DFT results

| crystal | symmetry | system | functional | remark | result | experiment |
|---|---|---|---|---|---|---|
| K2PtF6 | P-3m1 | - | DFT-LDA | - | E$_{form}$ -2.37 eV atom⁻¹ | formation enthalpy -2055 kJ/mol (at 298 K, by solution calorimetry) |
| NbPt$_{6}$Zn | Amm2, orthorhombic | - | PET-OMat-S (machine-learned potential) | - | volume 15.6 A^3/atom | - |
| Ca$_{2}$Au$_{2}$Cu$_{3}$ | C2/m, monoclinic | - | PET-MAD-S 1.6 (machine-learned potential) | without LO-TO splitting | highest optical phonon frequency at Γ 213 1/cm | - |
| Au$_{3}$SbO$_{6}$ | Cmmm, orthorhombic | - | r²SCAN | - | calculated density 9.933 g/cm³; mean nearest-neighbour distance 2.028 Å; lattice parameter along the a axis 6.282 Å; unit-cell edge length b 10.49 Å; unit-cell parameter c 4.101 Å; average distance from the Sb site to its 8 nearest neighbors 2.228 Å | - |
| Ta$_{3}$PdAu$_{2}$ | P4/mmm, tetragonal | - | GGA-PBEsol | - | lowest ω$_{opt}$(Γ) (< 0 if imaginary) 65.94 1/cm | - |
| Ca$_{2}$Cr$_{2}$O$_{5}$ | P4/mmm, tetragonal | - | HSE | not the ground state | magnetic moment 0.67 μB/atom | - |
| HfPtSSe$_{3}$ | Cm, monoclinic | - | rev-vdW-DF2 | - | optical transition energy (median) 2.558 eV | - |
| TiNi$_{4}$S$_{4}$ | I$\bar{4}$2m, tetragonal | - | GGA-PBEsol | - | D(E) averaged from about 0.2 eV below to about 0.2 eV above E$_{F}$ 0.785 states/eV per atom; Hill shear modulus 38.87 GPa; Young's modulus (Voigt–Reuss–Hill average) 105.6 GPa; elastic stiffness c11 170.2 GPa; elastic stiffness c12 96.00 GPa; elastic stiffness c13 105.2 GPa | - |
| Pb$_{3}$MgSe$_{4}$ | R$\bar{3}$m, rhombohedral | +1.5% strain applied along the [1$\bar{1}$00] axis | r²SCAN | - | conduction-band effective mass 0.25 m_0 | - |
| Mg$_{3}$CuTi$_{4}$N$_{8}$ | P1, triclinic | lattice parameters set to Mg$_{3}$CdTi$_{4}$N$_{8}$ values | GGA-PBEsol | - | D(E) averaged from about 0.4 eV below to about 0.4 eV above E$_{F}$ 0.321 states/eV per atom | - |
| Hf2TaTiCr8 | P-4m2 | - | GGA-PBEsol | without LO-TO splitting | highest optical phonon frequency at Γ 394 1/cm | - |
| NbSe$_{3}$ | P2$_{1}$/m, monoclinic | - | rev-vdW-DF2 | - | E$_{form}$ -0.68 eV atom⁻¹ | - |
| W$_{2}$VSe$_{4}$Te$_{2}$ | P3m1, trigonal | - | HSE | doubtful: it includes the strain energy of another functional's geometry | E$_{form}$ -0.53 eV atom⁻¹ | - |
| Ag$_{2}$ZnSnS$_{3}$Te | Cm, monoclinic | - | r²SCAN | - | theoretical band gap 0.33 eV | - |
| Ba2Bi2O5 | Ima2 | -4.5% biaxial strain in the (001) plane, other dimensions held | HSE | - | mean nearest-neighbour distance 2.180 Å; shortest Bi–X distance (X in the first shell) 2.026 Å | - |
| Hf$_{2}$OCl$_{5}$ | I4/mmm, tetragonal | biaxial ε$_{∥}$ = -1%, (001) plane | r²SCAN | - | D(E) averaged from about 0.2 eV below to about 0.2 eV above E$_{F}$ 0.303 states/eV per atom; energy relative to the unstrained structure 2.948 meV atom⁻¹; mean in-plane stress σ$_{∥}$ (positive = tensile) -1.644 GPa | - |
| MgLa$_{2}$Li$_{3}$Al$_{4}$ | P$\bar{4}$m2, tetragonal | lattice parameters set to MgLa$_{2}$Zn$_{3}$Al$_{4}$ values | HSE | - | K$_{0}$ 59 GPa | - |
| C$_{2}$H$_{2}$N$_{6}$O$_{4}$ | P2$_{1}$/c, monoclinic | at 2 GPa | rVV10 | - | lowest ω$_{opt}$(Γ) (< 0 if imaginary) 46.33 1/cm | - |
| Mg2AlSbN4 | Pmn21 | -0.75% uniaxial strain along [001] | GGA-PBEsol | - | volume 12.5 A^3/atom | - |
| LiTiRhSn | F$\bar{4}$3m, cubic | lattice parameters set to LiZrRhSn values | r²SCAN | - | reciprocal of the direction-averaged inverse hole effective mass 0.918 m_0; Hill shear modulus 47.16 GPa; Young's modulus (Voigt–Reuss–Hill average) 120.6 GPa; elastic stiffness c11 133.0 GPa; elastic stiffness c12 69.56 GPa | - |
| PbH$_{3}$BrClF | Pnma, orthorhombic | at 2 GPa | rVV10 | - | theoretical smallest valence-to-conduction band gap at the same k-point 2.133 eV | - |
| WAl | I4$_{1}$/amd, tetragonal | - | GGA-PBEsol | - | volume 15.1 A^3/atom | - |
| Cd$_{3}$Zn$_{4}$Te$_{7}$ | Cm, monoclinic | - | SevenNet-l3i5 (machine-learned potential) | - | Hill shear modulus 15.80 GPa; Young's modulus (Voigt–Reuss–Hill average) 41.84 GPa; VRH Poisson's ratio 0.324; polycrystalline P-wave velocity 3.332 km/s; aggregate shear-wave velocity V$_{S}$ 1.700 km/s; Debye temperature derived from elastic moduli 177.9 K | - |
| Ba3HfMn2O9 | P-3m1 | +1.5% shear strain between [0001] and [11-20] | GGA-PBEsol | - | largest on-site spin moment 2.544 Bohr magnetons; energy relative to the unstrained structure 0.949 meV atom⁻¹; shear stress component 1.631 GPa | - |
| AlGaO$_{3}$ | C2/c, monoclinic | biaxial ε$_{∥}$ = +1.6%, (001) plane | GGA-PBEsol | - | reciprocal of the direction-averaged inverse hole effective mass 2.068 m_0; energy relative to the unstrained structure 4.642 meV atom⁻¹; mean in-plane stress σ$_{∥}$ (positive = tensile) 4.903 GPa | - |
| Nb$_{2}$Ag | Fmmm, orthorhombic | lattice parameters set to Mo$_{2}$Ag values | GGA-PBEsol | - | D(E) averaged from about 0.2 eV below to about 0.2 eV above E$_{F}$ 0.570 states/eV per atom; Fermi velocity averaged over the Fermi surface 5.345 10⁵ m/s | - |
| Ge$_{6}$Se$_{5}$Te | C2/m, monoclinic | at 2 GPa | WC | - | volume 22.5 A^3/atom | - |
| C5H6N2O5 | P-1 | - | PBEsol+D3 | - | reciprocal of the direction-averaged inverse hole effective mass 2.323 m_0 | - |
| Sb$_{2}$Se$_{2}$Te | R$\bar{3}$m, rhombohedral | at 0.5 GPa | rVV10 | - | volume 29.7 A^3/atom | Sb2Se2Te (R3m) at ambient pressure: volume 28.79 Å³/atom (diffraction) |
| Cu$_{2}$ZnGeTe$_{4}$ | I$\bar{4}$, tetragonal | +1% strain applied along the [001] axis | vdW-DF | - | energy relative to the unstrained structure 0.305 meV atom⁻¹; applied uniaxial stress (σ > 0 for tension) 0.316 GPa | - |
| Fr$_{4}$NaAg$_{3}$S$_{4}$ | C2/m, monoclinic | at 4 GPa | r²SCAN | - | distance from Fr to its farthest first-shell neighbor 3.885 Å; volume strain ε$_{V}$ -15.25 % | - |
| C$_{4}$H$_{11}$NO$_{2}$S | Pmn2$_{1}$, orthorhombic | shear strain of +2.25% between the [100] and [001] directions | r²SCAN+D3(BJ) | - | theoretical band gap 6.70 eV | - |